First-principles data

| Compound | Space group | System | Functional | Remark | Result | expt. |
|---|---|---|---|---|---|---|
| SrMg3PbN4 | Cm | +3% strain along the [001] axis, no transverse cell relaxation | HSE06 | - | calculated lowest direct bandgap 1.248 eV | - |
| Zr3AlN | Cmcm | ε_[001] = -1.5%, uniaxial | r2SCAN | - | d_max from Zr to its first coordination shell 2.280 Å; average transverse strain 0.407 % | - |
| LaSc3O6 | R-3 | - | PBEsol | - | median photon energy hν for optical transitions 7.685 eV | - |
| LaAu2AgGa2 | P-3m1 | - | r2SCAN | - | electronic density of states near the Fermi level (within about 0.2 eV) 0.472 states/eV per atom | - |
| MgInCoCl6 | P312 | - | MACE-MPA-0 (machine-learned potential) | - | lowest optical phonon frequency at Γ (imaginary shown as negative) 44.11 1/cm | - |
| TaNiGa | F-43m | - | SevenNet-l3i5 (machine-learned potential) | - | atomic volume 16 Å³ per atom | - |
| CrRu3 | Pm-3m | +2.4% strain along the [001] axis, no transverse cell relaxation | r2SCAN | - | electronic density of states near the Fermi level (within about 0.2 eV) 1.050 states/eV per atom; average Fermi velocity 4.449 10⁵ m/s; E_strain 10.20 meV per atom; uniaxial stress (tension positive) 10.20 GPa | - |
| Ta2NbRu3 | P4/mmm | pressure: 5 GPa | r2SCAN | - | atomic volume 16 Å³ per atom | - |
| NaAg2TlSe2 | P-3m1 | - | TPSSh | - | atomic volume 24 Å³ per atom | - |
| Ti2CoCuAl4 | R-3m | - | MS0 | doubtful: it includes the strain energy of another functional's geometry | heat of formation -0.2 eV atom⁻¹ | - |
| WTi2Si2C5 | R3m | - | PBEsol | - | electronic density of states near the Fermi level (within about 0.2 eV) 0.333 states/eV per atom | - |
| CoAu3In3Sn | Pmm2 | AFM stacking of FM (010) layers | optPBE-vdW | - | magnetic moment per atom 0.0 μB/atom | - |
| Ba2SrCaS4 | P2/m | - | LDA | doubtful: it includes the strain energy of another functional's geometry | heat of formation -2.2 eV atom⁻¹ | - |
| Al6MoO12 | R-3 | - | HSE06 | - | calculated lowest direct bandgap 3.810 eV | - |
| Ca2Fe2N3 | C2/m | ε_[010] = -2.4%, uniaxial | BLYP | - | electronic density of states near the Fermi level (within about 0.2 eV) 0.624 states/eV per atom | - |
| Ba2Pd2SeS3 | P-1 | - | r2SCAN | - | average electron effective mass 0.57 mₑ | - |
| C32H22O2 | P2_1/c | - | r²SCAN+rVV10 | - | hole conductivity effective mass (directional harmonic mean) 0.897 mₑ | - |
| NiMo2Si2 | C2/m | - | LDA | - | electronic density of states near the Fermi level (within about 0.2 eV) 0.491 states/eV per atom | - |
| RuPb2 | P4/mmm | - | MACE-MPA-0 (machine-learned potential) | - | lowest optical phonon frequency at Γ (imaginary shown as negative) 55.96 1/cm | - |
| NiCu | Pm-3m | - | r2SCAN | - | atomic volume 11 Å³ per atom | - |
| Pb3Mg2Se2Te3 | Immm | - | PBEsol | - | heat of formation -0.6 eV atom⁻¹ | - |
| W3MoCu2Ga10 | P4/mmm | - | PBEsol | - | atomic volume 14 Å³ per atom | - |
| Rb2SiH6 | Fm-3m | (111) in-plane biaxial strain of -3% | HSE06 | - | lattice constant a 8.045 Å; mass density 2.620 g/cm³; avg. NN distance rNN 1.875 Å; minimum first-shell distance around Rb 2.829 Å; d_max from Rb to its first coordination shell 2.939 Å; εzz (z normal to the (111) plane) 2.139 % | unstrained Rb2SiH6 (Fm-3m): a = 8.157 Å (powder X-ray diffraction) |
| Cd2SnMg2Se5 | I4mm | - | MACE-MPA-0 (machine-learned potential) | - | lowest optical phonon frequency at Γ (imaginary shown as negative) 31.59 1/cm | - |